Simulation summary

formula, space group, case, method, remark, result, experiment
PdGa2Si2, P-3m1, -, PET-OMAD-S (machine-learned potential), -, shear modulus (Hill average) 26.65 GPa; Young's modulus (Hill average) 71.67 GPa; elastic constant C11 107.9 GPa; elastic constant C12 58.50 GPa; elastic constant C13 62.58 GPa; elastic constant C33 108.5 GPa, -
K6ZnS4, P63mc, "+1.5% uniaxial strain along [11-20], other dimensions held", LDA, -, calculated band gap 1.81 eV, -
ZrSe2, -, two-dimensional crystal, GGA-PBE, -, electron affinity 5.18 eV, -
SnGe3O8, C2/m, -, LDA, -, volume 9.8 Å³ per atom, -
MgZnO2, Pmma, "+2% biaxial strain in the (100) plane, other dimensions held", PBE+D3(BJ), without LO-TO splitting, top optical phonon 507 cm⁻¹, -
Ca2PbSnF8, P4mm, -, LDA, -, hole mass (harmonic mean over directions) 3.485 m_e, -
Sr2BN2Br, R-3m, -, GGA-PBEsol, doubtful, hole mass (harmonic mean over directions) 3.215 m_e, -
LiCu, R-3m, -, PBE+D3, -, energy of formation -0.09 eV per atom, -
ZrTe2O8, -, "two-dimensional crystal, on the lattice of ZrMo2O8", revPBE, -, ionization potential 8.85 eV, -
NiCo2Si, Fm-3m, -, GGA-PBEsol, -, volume 10.3 Å³ per atom, -
NiFe, Fmmm, -2% uniaxial strain along [100], EAM (force field), -, volume 11.2 Å³ per atom, unstrained NiFe (P4/mmm): volume = 11.49 Å³/atom (diffraction)
CoAl3, P4/mmm, "+2.4% uniaxial strain along [100], other dimensions held", PET-OMat-S (machine-learned potential), -, "energy relative to the unstrained cell 5.281 meV/atom; uniaxial stress, positive in tension 4.774 GPa", -
LaB2, I4/mmm, -, r²SCAN, -, density of states within about 0.2 eV of the Fermi level 0.512 states/eV per atom; mean Fermi velocity 5.656 10⁵ m/s, -
YSbTeSe, R3m, -, SevenNet-l3i5 (machine-learned potential), -, lowest optical phonon at the zone centre (negative if imaginary) 36.61 cm⁻¹, -
Cs6OBr4, R-3c, "-2.25% biaxial strain in the (10-10) plane, other dimensions held", PBE0, -, calculated band gap 3.90 eV, -
MoCrBi4, C2, -, revTPSS, -, calculated band gap 0.00 eV, -
PbTi2SnO6, Fm-3m, -, r²SCAN, -, calculated band gap 1.51 eV, -
Ga4Se3Te3, -, sheet, revTPSS, doubtful, ionization potential 4.94 eV, -
TiCr3N4, Pm-3m, -, PET-OMat-S (machine-learned potential), not the ground state, shear modulus (Hill average) 117.1 GPa; Young's modulus (Hill average) 304.3 GPa; elastic constant C11 515.4 GPa; elastic constant C12 121.5 GPa; elastic constant C44 81.52 GPa; Poisson's ratio (Hill average) 0.299, -
ScGe2SbTe5, P3m1, -, rev-vdW-DF2, -, volume 29.1 Å³ per atom, -
Tl2NCl, Pmn21, on the lattice of In2NCl, rev-vdW-DF2, -, calculated smallest direct gap 0.255 eV, -
Zr4Cr3N7, C2/m, -, MACE-MPA-0 (machine-learned potential), -, energy of formation -1.13 eV per atom, -
IrPt2NiSi4, Pm, +1.5% biaxial strain in the (100) plane, GGA-PBE, -, volume 14.7 Å³ per atom, -
MoReS2Se2, -, "two-dimensional crystal, -0.8% biaxial strain in its plane", GGA-PBEsol, -, density of states within about 0.2 eV of the Fermi level 0.495 states/eV per atom, -